Computed values

Crystal; Symmetry; System; Theory; Remark; Result; experimental value
diaspore (HAlO2); Pnma; (010) surface, 7.1 Å film; DFT-PBEsol; -; γ_surf 1.84 J/m^2; HAlO2 (boehmite, Cmcm): mean surface energy 0.5 J/m²
GaTeCl; -; Sn substitutional on Ga in a sheet, sublattice concentration 1/12; HSE06@PBE; -; electron affinity (EA) 4.98 eV; -
(112̄0)-oriented TlSbPBr surface; R3m, no. 160; t_film = 6.0 Å; DFT (LDA); -; valence band maximum below the vacuum level 5.18 eV; -
In₃AlN₄; Pm, no. 6; -; mBJ; -; "theoretical largest spacing between adjacent energy levels near the Fermi level 1.378 eV; theoretical HOMO-LUMO gap 1.378 eV"; -
Zr₂VZn₃; R3̄m, no. 166; -; DFT (LDA); doubtful: it includes the strain energy of another functional's geometry; ΔH_mix relative to ZrV₂ (Fd3̄m) and ZrZn₂ (Fd3̄m) 46.80 meV per atom; -
NaBiS₂; -; thin (112̄0)-oriented layer, approximately 8 Å thick, {110} in cubic notation, with antimony replacing the outermost bismuth; DFT-HSE06; -; electron affinity (EA) 2.85 eV; -
Ga₄TeSe₂S; P3m1, no. 156; -; PBE+D3(BJ); -; "a 3.817 angstrom; lattice constant c 15.97 angstrom"; -
Cu₃Pt; Pm3̄m, no. 221; -; DFT (LDA); doubtful; average electron speed at the Fermi level 6.217 10⁵ m/s; -
Mg₂CdZn₂S₅; R3m, no. 160; -; DFT-PBEsol; -; heat of formation -1.01 eV atom⁻¹; -
(112̄0)-oriented AlB2-type ZrB₂ surface; P6/mmm, no. 191; t_film = 6.3 Å; DFT-PBE; doubtful: it includes the strain energy of another functional's geometry; γ_surf 3.38 J/m^2; -
(110)-oriented chalcopyrite CdGeAs₂ surface; -; t_film = 8.4 Å; MS2; -; theoretical band gap 0.69 eV; bulk CdGeAs2 (chalcopyrite, I-42d): band gap 0.53 eV (298 K)
Sc₈InGaAl₂N₁₂; P1̄, no. 2; neutral Sc monovacancy (site 1 of 4), 24 atoms/cell; rev-vdW-DF2; doubtful; "net spin magnetization integrated over the cell 0.374 μB; maximum local spin moment 0.143 μB"; -
HfTiN; Cmmm; (100) surface, 10.4 Å film; DFT-PBEsol; -; workfunction 3.66 eV; -
ZrN; P6₃/mmc, no. 194; neutral Zr monovacancy, 36 atoms/cell; DFT-r2SCAN; -; "average nearest-neighbor outward relaxation at the defect site 0.117 angstrom; maximum host-atom displacement 0.119 angstrom"; -
(0001)-oriented Ni3Sn-type Mg₃Cd surface; -; t_film = 10.2 Å; WC; doubtful: it includes the strain energy of another functional's geometry; γ_surf 0.67 J/m^2; -
CsCaCl₃; Cmmm, no. 65; Bi substitutional on Ca, biaxially strained by -1.5% in the ordered crystal's own (110) plane, 1 out of 6; DFT-r2SCAN; doubtful: it includes the strain energy of another functional's geometry; substitutional energy 6.68 eV; -
(001)-oriented Hg₂P₃Cl surface; C2/c, no. 15; t_film = 11.2 Å; PBE0@PBE; -; valence band maximum below the vacuum level 5.73 eV; -
MgHg2Zn3O6; C2; -; DFT-PBEsol; -; "D_calc 7.346 g cm⁻³; average nearest-neighbor distance 2.022 angstrom; a 10.77 angstrom; unit cell dimension b 4.734 angstrom; lattice constant c 6.763 angstrom; cell angle beta (conventional cell) 109.8 degrees"; -
TaTiO₄; Cmmm, no. 65; -; DFT-PBE; -; "N(E) within ~0.2 eV of E_F 0.522 states/eV per atom; spin polarization near E_F 58.89 %; maximum local spin moment 0.400 μB"; -
KLaZrTiO₆; I4̄, no. 82; -; DFT-PBEsol; doubtful; average electron effective mass 1.46 m₀; -
(101̄0)-oriented wurtzite CdTe surface; -; t_film = 16.2 Å; DFT-r2SCAN; -; electron affinity (EA) 4.11 eV; CdTe (F-43m): electron affinity 4.5 eV (300 K)
CdZnO₂; Pmn2₁, no. 31; neutral Zn monovacancy, 32 atoms/cell; DFT-HSE06; -; "theoretical largest spacing between adjacent energy levels near the Fermi level 1.167 eV; theoretical HOMO-LUMO gap 0.108 eV; net spin magnetization integrated over the cell 2 μB; maximum local spin moment 0.505 μB"; -
wurtzite SnC; P63mc; (10-10) surface, 6.1 Å film, hydrogen-capped; DFT-PBEsol; -; theoretical minimum direct energy gap 2.286 eV; -
Pt4SeS7; -; Cl substituting for S (site 1 of 3) in a sheet, 1 in 21; DFT-HSE06; doubtful; net spin magnetization integrated over the cell 1 μB; -
Na₂ReI₆; R3̄, no. 148; -; PBE0@PBE; -; theoretical band gap 2.83 eV; -
(001)-oriented NiAl₂ surface; Immm, no. 71; t_film = 4.0 Å; DFT (LDA); -; N(E) within ~0.2 eV of E_F 0.754 states/eV per atom; -
(001)-oriented IrO₂ surface; P4₂/mnm, no. 136; t_film = 8.0 Å; PET-OMat-S (machine-learned potential); -; γ_surf 2.29 J/m^2; -
(100)-oriented polar orthorhombic ZrO₂ surface; -; t_film = 7.9 Å; HSE06@PBE; -; electron affinity (EA) 3.01 eV; ZrO2 (phase not stated): electron affinity 2.07 eV
(100)-oriented In surface; I4/mmm, no. 139; t_film = 13.4 Å; DFT-r2SCAN; -; γ_surf 0.41 J/m^2; In (I4/mmm): mean surface energy 0.674 J/m² (high temperature, near melting point)
NbS₂Cl₂; C2/m, no. 12; two-dimensional (2D) nanosheet, thickness 1 layer; PBE+D3(BJ); -; valence band maximum below the vacuum level 5.63 eV; -
HfTiN₂; P4/mmm, no. 123; Cl substitutional on N (next to 4 Hf and 2 Ti), doped at 1 in 16, biaxially strained by +2% in the (001) plane; LAK; -; N(E) within ~0.4 eV of E_F 0.405 states/eV per atom; -
B2 BeCo; -; -; DFT-PBEsol; -; mean atomic volume 8.4 Å^3/atom; volume 8.85 Å³/atom (diffraction)